PET-MAD-S 1.6 (machine-learned potential) run on Cu3SbSe4 in I-42m, Ru substituting for Sb, 1 in 4 finished: substitution energy = 0.34 eV
DFT (PBEsol) run on Heusler ScAg2In (remark: doubtful) finished: density of states within about 0.4 eV of the Fermi level = 0.446 states/eV per atom
SevenNet-0 (machine-learned potential) run on Cd3O2Cl2 in P21/c finished: formation energy = -1.11 eV/atom
PBEsol+D3 run on orthorhombic NaGaO2 in Pna2_1, (010) surface, 7.2 Å thick layer finished: electron affinity = 3.16 eV
DFT (PBEsol) run on monoclinic MoWSi3C5 in Cm finished: volume = 11.4 Å³/atom
BEEF-vdW run on tetragonal LaSc5Zn4 in P4/mmm, (110) surface, 9.4 Å thick layer (remark: doubtful: it includes the strain energy of another functional's geometry) finished: surface energy = 1.18 J/m2
HSE06 hybrid DFT run on cubic TaPtCuZn in F-43m, Fe_Pt, sublattice concentration 1/8 finished: substitution energy = 3.43 eV
DFT (PBEsol) run on trigonal Sn2Si9C in P3m1, Si_Sn× (next to 3 C and 1 Si), supercell of 36 atoms finished: density of states within about 0.4 eV of the Fermi level = 0.141 states/eV per atom
PET-OMAD-S+D3(BJ) (machine-learned potential) run on orthorhombic Hf3N4 in Pnma finished: volume = 11.6 Å³/atom; vs experiment: Hf3N4 (I-43d): volume = 10.75 Å³/atom (diffraction)
r2SCAN meta-GGA run on monoclinic TiTaO4 in P2_1/c, (010) surface, 9.4 Å thick layer finished: largest spin moment on one atom = 0.701 μB
r2SCAN meta-GGA run on orthorhombic GaBiO4 in Cmmm finished: lattice constant a = 6.566 Å, lattice constant b = 6.697 Å, lattice constant c = 3.227 Å
DFT-LDA run on monoclinic ordered Mg0.5Cd0.5Se0.5Te0.5 in Cc, (010) surface, 13.2 Å thick layer (remark: doubtful: it includes the strain energy of another functional's geometry) finished: surface energy = 0.40 J/m2
DD-r2SCANH run on triclinic Fe3Al2Si3 in P-1 finished: calculated widest gap near the Fermi level = 0.684 eV, calculated gap between filled and empty levels = 0.684 eV; vs experiment: band gap = 0.18 eV (polycrystal, Arrhenius plot of resistivity)
HSE06 hybrid DFT run on Sc2ZrNiAu2Al3, (010) film, about 12 Å thick ({10-10} on the underlying hexagonal axes), with Hg for the outermost Au finished: calculated band gap = 0.00 eV
rVV10 run on ZrPt5As in P4/mmm, neutral Pt-on-Zr antisite, 28-atom cell, from the pure elements (remark: doubtful: it includes the strain energy of another functional's geometry) finished: formation energy = 3.67 eV
r2SCAN+D3(BJ) run on monoclinic Nb2WS4Se2 in Cm, two-dimensional crystal, 1 monolayer (remark: doubtful) finished: work function = 6.06 eV
DFT (PBEsol) run on trigonal SrSbAsO6 in P312 finished: shear modulus (Hill average) = 52.84 GPa, Young's modulus (Hill average) = 136.1 GPa, elastic constant C11 = 246.4 GPa, elastic constant C12 = 109.6 GPa, elastic constant C13 = 53.51 GPa
DFT (PBEsol) run on tetragonal MgCo2Sn in P4/mmm, In_Sn, sublattice concentration 1/8 finished: substitution energy = 0.45 eV
HSE06 hybrid DFT run on Si3Ge2Sn in P1 finished: calculated widest gap near the Fermi level = 0.464 eV, calculated gap between filled and empty levels = 0.464 eV
rev-vdW-DF2 run on monoclinic PdPt2NiS8 in C2/m finished: density of states within about 0.4 eV of the Fermi level = 0.198 states/eV per atom, energy of mixing from Pt3NiS8 and Pd3NiS8 in the R-3m structure = -0.271 meV/atom
vdW-DF3-opt1 run on Ba5Sr5Mg2 in C2/m finished: density of states within about 0.4 eV of the Fermi level = 1.462 states/eV per atom
DFT (PBEsol) run on Ti2Ir2CoCuAl2 in P-4m2, neutral Co-on-Ir antisite (site 1 of 2), 32-atom cell finished: density of states within about 0.4 eV of the Fermi level = 0.578 states/eV per atom, spin polarisation near the Fermi level = 16.25 %, net spin moment of the cell = 5.047 μB, largest spin moment on one atom = 1.006 μB
DFT (PBEsol) run on tetragonal ordered In0.25Ga0.25Al0.5N in I-42m, Si_Al, sublattice concentration 1/8 finished: calculated widest gap near the Fermi level = 1.822 eV, calculated gap between filled and empty levels = 0.000 eV
DFT (PBEsol) run on hexagonal La6AlSb2 in P-62m, (10-10) surface, 7.3 Å thick layer finished: density of states within about 0.2 eV of the Fermi level = 1.623 states/eV per atom
HSE06 hybrid DFT run on K2NaNbSe4, (100) film, about 12 Å thick (on the ordered crystal's own axes), with Te for the outermost Se finished: ionization energy = 6.09 eV
DFT (PBEsol) run on BaIrNiAs2 in I-4m2 finished: formation energy = -0.62 eV/atom
HSE06 hybrid DFT run on tetragonal ZrSiO4 in I4_1/amd, Rh_Zr, sublattice concentration 1/6 finished: calculated widest gap near the Fermi level = 2.132 eV, calculated gap between filled and empty levels = 1.462 eV, net spin moment of the cell = 3 μB, largest spin moment on one atom = 1.735 μB; vs experiment: undoped ZrSiO4 (I41/amd): band gap = 7.1 eV (estimate from synchrotron-excited luminescence spectra)
SevenNet-l3i5 (machine-learned potential) run on tetragonal ordered NiZr0.875Ti0.125 in I4/mmm finished: highest zone-centre vibration of the computed cell = 221.4 cm⁻¹, energy of mixing from NiTi and NiZr in the I4/mmm structure = 18.54 meV/atom
HSE06 hybrid DFT run on tetragonal Ca4BiTe2I in I4/mmm, Sn_Bi, sublattice concentration 1/4 (remark: doubtful: the cells may be in different spin or electronic states, so their differences needn't come from the stated change) finished: calculated widest gap near the Fermi level = 0.911 eV, calculated gap between filled and empty levels = 0.000 eV
r2SCAN meta-GGA run on hexagonal NdAgSn in P6_3mc finished: net magnetic moment = 1.13 μB/atom
r2SCAN+SOC run on cubic MgHfCuZn in F-43m, (110) surface, 9.0 Å thick layer (remark: doubtful: it includes the strain energy of another functional's geometry) finished: surface energy = 1.58 J/m2
HSE06 hybrid DFT run on orthorhombic CuZn3Ga in Cmcm finished: density of states within about 0.2 eV of the Fermi level = 0.172 states/eV per atom